Simulation summary

Ca₂TiO₄ (I4/mmm) | optPBE-vdW | volume: 13 Å³/atom
CaScNi2Ga2 (P-3m1) | HISS | volume: 18 Å³/atom
KRbTeSe (P3m1) | DFT-r2SCAN | volume: 41 Å³/atom
Cs3RbTe2 (P-4m2) | DFT-r2SCAN | volume: 58 Å³/atom
Rb₂CdF₂Cl₂ (I4/mmm), at 3 GPa | DFT-HSE06 | volume: 22 Å³/atom
NaBa₄AgC₂O₁₀ (I4̄2m), at 12 GPa | DFT-HSE06 | volume: 13 Å³/atom
ordered AlAs₀.₂Sb₀.₈ (R3m) | r²SCAN+D3(BJ) | volume: 28 Å³/atom
β-InSe, -1% uniaxial strain along [1-100] | HSE06+D3 | volume: 30 Å³/atom
Cu₆S₂Se (I4/mmm) | DFT-HSE06 | volume: 15 Å³/atom
Hf₂SnS₄TeSe (Cm) | BEEF-vdW | volume: 27 Å³/atom
La4O (Pm-3m), -1.6% biaxial strain in the (110) plane | HISS | volume: 28 Å³/atom
B₂Ga₂Al₃P₇ (R3m) | GFN1-xTB (tight binding) | volume: 19 Å³/atom
SrSc2HfO6 (P-3m1) | DFT-r2SCAN | volume: 14 Å³/atom
TiMo₃ (P4/mmm) | EAM (force field) | volume: 16 Å³/atom
RaCd2Sb2 (P-3m1) | HISS+SOC | volume: 34 Å³/atom
KNaAg2C4N4 (P2/m), at 4 GPa | PBE0 | volume: 16 Å³/atom
ordered Ta₀.₅Nb₀.₅W (Pm) | HSE12s | volume: 17 Å³/atom
TaNbVW (F-43m) | mBEEF | volume: 16 Å³/atom
Ag₂RaSiS₄ (I4̄2m) | OFR2 | volume: 23 Å³/atom
ordered MgSnP₁.₅As₀.₅ (C2) | HISS | volume: 25 Å³/atom
NiCN₂ (P6̄m2) | DFT-r2SCAN | volume: 10 Å³/atom; vs measured: NiCN2 (P63/mmc): volume = 9.98 Å³/atom (293 K, diffraction)
Ti₂Au (I4/mcm) | DFT-PBEsol | volume: 17 Å³/atom
CuAl2-type Ta₂Ni (I4/mcm) | MACE-MPA-0 (machine-learned potential) | volume: 16 Å³/atom; vs measured: volume = 15.55 Å³/atom (diffraction)
BaAgSeF (P4/nmm), +2% uniaxial strain along [100] | PET-OMAD-S+D3(BJ) (machine-learned potential) | volume: 21 Å³/atom
NiPd₂Sn (P4/mmm) | PET-OMAD-S (machine-learned potential) | volume: 15 Å³/atom
Nb4VW3Al4 (P2/m) | DFT-PBEsol | volume: 16 Å³/atom
AlNi3Pt4 (I4/mmm) | PET-OMat-S (machine-learned potential) | volume: 14 Å³/atom
Na₂ZnSnTe₄ (I4̄) | r²SCAN+rVV10 | volume: 35 Å³/atom
Mg₄CdZnSe₆ (P2/m) | DFT-r2SCAN | volume: 21 Å³/atom
Ta₃Sb₂ (R3̄m) | OFR2 | volume: 21 Å³/atom
BaHfAs₂O₈ (C2/m), at 8 GPa | DFT-PBEsol | volume: 14 Å³/atom
InAl₄BiSb₄ (Cm) | r²SCAN-L | volume: 31 Å³/atom